Simulation summary

* CrO5P [P4/n, tetragonal]: r2SCAN+rVV10 (remark: without LO-TO splitting) top zone-centre optical mode 1142 cm⁻¹
* Cs2Te3 [Cmc21]: r2SCAN+rVV10 (remark: without LO-TO splitting) top zone-centre optical mode 165 cm⁻¹
* CsPt2S3 [R-3m, rhombohedral]: r²SCAN (remark: without LO-TO splitting) top zone-centre optical mode 351 cm⁻¹
* Bi2Fe2H2O10Zn [P2_1/c, monoclinic]: r2SCAN+U (remark: without LO-TO splitting) top zone-centre optical mode 3397 cm⁻¹
* HfMgO3 [R3c, rhombohedral]: PBE0 (remark: without LO-TO splitting) top zone-centre optical mode 768 cm⁻¹
* CuMo2O7 [P2/c, monoclinic]: r2SCAN+U (remark: without LO-TO splitting) top zone-centre optical mode 1002 cm⁻¹
* AlBCu2S4 [I-4, tetragonal]: HSEsol (remark: without LO-TO splitting) top zone-centre optical mode 653 cm⁻¹
* BaGa2S6Si [P1, triclinic]: r2SCAN+rVV10 (remark: without LO-TO splitting) top zone-centre optical mode 540 cm⁻¹
* BaNb4O13Ti [Cmcm, orthorhombic]: r2SCANh (remark: without LO-TO splitting) top zone-centre optical mode 911 cm⁻¹
* B2O5SrZn [C2, monoclinic]: r2SCANh (remark: without LO-TO splitting) top zone-centre optical mode 1382 cm⁻¹
* Cd3H4O5 [P-3m1, trigonal]: r2SCAN+D4 (remark: without LO-TO splitting) top zone-centre optical mode 3813 cm⁻¹
* alpha-MnMoO4 [C2/m, monoclinic]: r2SCAN+U (remark: without LO-TO splitting) top zone-centre optical mode 951 cm⁻¹; vs experiment: highest zone-centre phonon = 944 cm⁻¹ (powder, Raman spectroscopy)
* MnO5Ra2Ti [Ima2, orthorhombic]: r2SCAN+U (remark: without LO-TO splitting) top zone-centre optical mode 738 cm⁻¹
* BaPbO3 [Imma]: r2SCAN0 (remark: without LO-TO splitting) top zone-centre optical mode 695 cm⁻¹
* pyrochlore O7Ti2Y2 [Fd-3m, cubic]: HSE (remark: without LO-TO splitting) top zone-centre optical mode 801 cm⁻¹
* O9V3Zr [C2/c, monoclinic]: r2SCAN+U (remark: without LO-TO splitting) top zone-centre optical mode 1018 cm⁻¹